DFT results

Task: estimate the PET-OMAD-S (machine-learned potential) result for YTaAs in No. 139 (remark: without LO-TO splitting).
Answer: highest phonon wavenumber at q = 0 (without LO–TO splitting) 217 cm^-1

Q: What does optB86b-vdW give for CaHN in No. 62?
A: The formation energy from the elements is -0.94 eV/atom.

Task: estimate the LDA result for Si3C in No. 160 (P = 10 GPa).
Answer: average DOS within approximately ±0.2 eV of the Fermi level 0.231 states/eV per atom and Fermi-surface average of v_F 9.174 10⁵ m/s

Task: estimate the r2SCAN0 result for PdSeO3 in No. 11 ((001) in-plane biaxial strain of -2.4%).
Answer: calculated bandgap energy 3.67 eV
In experiments on PdSeO3 (P21/m), the optical gap is 2.71 eV (nanostructure, 2 layers, UV-vis absorption).